{"compound": "LaFeTcO6", "space_group": "No. 1", "method": "r2SCAN meta-GGA", "magnetic moment [μB per atom]": 0.44}
{"compound": "VFe2", "space_group": "No. 139", "method": "r2SCAN meta-GGA", "mean atomic volume [Å3/atom]": 12.3}
{"compound": "rubidium selenide", "space_group": "No. 62", "method": "HSE06, on r2SCAN+rVV10's cells", "HSE06 gap pressure coefficient ∂Eg/∂p [meV per GPa]": 199.6}
{"compound": "NiSnF6", "space_group": "No. 148", "lab value": "volume 13.18 Å³/atom (diffraction)", "method": "r2SCAN meta-GGA", "mean atomic volume [Å3/atom]": 12.9}
{"compound": "potassium ferrite", "space_group": "No. 19", "system": "transition: Néel", "method": "r2SCAN+U fit to orders, mean field", "mean-field Néel temperature T_N from energy mapping [K]": 1313}
{"compound": "BaAg2Se2", "space_group": "P-3m1", "method": "HSEsol", "computed minimum direct energy gap [eV]": 1.51, "density [g/cm³]": 6.60, "E_compound − E_competing phases [meV atom⁻¹]": 6}
{"compound": "Na5BiS4", "space_group": "No. 71", "method": "r2SCAN+rVV10", "magnetic moment [μB per atom]": 0.00}
{"compound": "SrInGaH2", "space_group": "No. 156", "method": "r2SCAN meta-GGA", "K0 [GPa]": 43}
{"compound": "SnBr2", "space_group": "P-3m1", "lab value": "SnBr2 (Pnma): density 4.92 g/cm³, cohesive energy 193 kcal/mol (298 K)", "method": "r2SCAN+rVV10", "density [g/cm³]": 4.57, "crystal binding energy relative to isolated atoms [eV atom⁻¹]": 2.92}
{"compound": "BeAlAsTe", "space_group": "No. 29", "method": "r2SCAN+rVV10", "B [GPa]": 68, "modulus of rigidity [GPa]": 43, "Young's modulus [GPa]": 105}
{"compound": "CaCo4O5", "space_group": "Pbcn", "method": "r2SCANh", "computed electronic band gap [eV]": 1.84}
{"compound": "MnFePt2", "space_group": "No. 47", "system": "transition: Néel", "method": "PBE force theorem, mean field", "Néel temperature in the mean-field approximation (force theorem) [K]": 1155}
{"compound": "matlockite-type bismuth oxide bromide", "system": "temperature: 300, carriers: electrons, doping: 19", "method": "AMSET in r2SCAN with spin-orbit coupling", "electron mobility at 300 K (AMSET) [cm² V⁻¹ s⁻¹]": 28, "AMSET-predicted Seebeck coefficient α at 300 K for 10¹⁹ cm⁻³ electron doping [μV/K]": -201, "n-type PF_max at 300 K calculated with AMSET [μW/(cm K²)]": 5.9}
{"compound": "Ca6La3Os", "space_group": "No. 11", "method": "r2SCAN meta-GGA", "formation energy [eV atom⁻¹]": -0.04}
{"compound": "Ti6RhTe", "space_group": "Pm-3", "method": "DFT (PBE)", "mean atomic volume [Å3/atom]": 16.7}
{"compound": "Zr6Ta2C7", "space_group": "Fm-3m", "method": "r2SCAN meta-GGA", "density [g/cm³]": 8.32, "E_compound − E_competing phases [meV atom⁻¹]": 63, "crystal binding energy relative to isolated atoms [eV atom⁻¹]": 7.77, "DOS at the Fermi level [per eV per atom]": 0.35}
{"compound": "Cu3Au2O6", "space_group": "C2", "method": "r2SCAN meta-GGA", "modulus of rigidity [GPa]": 24, "Young's modulus [GPa]": 68}
{"compound": "YbMn2Sb2", "space_group": "P-3m1", "method": "r2SCAN meta-GGA", "magnetic moment [μB per atom]": 0.00}
{"compound": "olivine-type calcium thiosilicate", "method": "an optimally tuned hybrid (PBE-based)", "computed difference between the minimum direct gap and the fundamental gap with the optimally tuned hybrid functional [eV]": 0.00, "tuned short-range Hartree–Fock exchange fraction [%]": 37.2, "spread of the Wannier function used for tuning [Å²]": 1.95}
{"compound": "V2SbS4Cl3", "space_group": "No. 143", "method": "r2SCAN meta-GGA", "remark": "the magnetic order is undecided", "magnetic moment [μB per atom]": 0.20}
{"compound": "Pb5S2Br6", "space_group": "No. 12", "method": "HSE06+D3", "mean atomic volume [Å3/atom]": 30.1}
{"compound": "Rb2TlAlF6", "space_group": "No. 225", "method": "HSE06 hybrid DFT", "mean atomic volume [Å3/atom]": 18.0}
{"compound": "magnesium pyrosulfate", "space_group": "No. 44", "method": "HSE06 hybrid DFT", "magnetic moment [μB per atom]": 0.00}
{"compound": "CuH4BO4Cl", "space_group": "P4/n", "method": "r2SCAN+rVV10", "formation energy [eV atom⁻¹]": -1.37}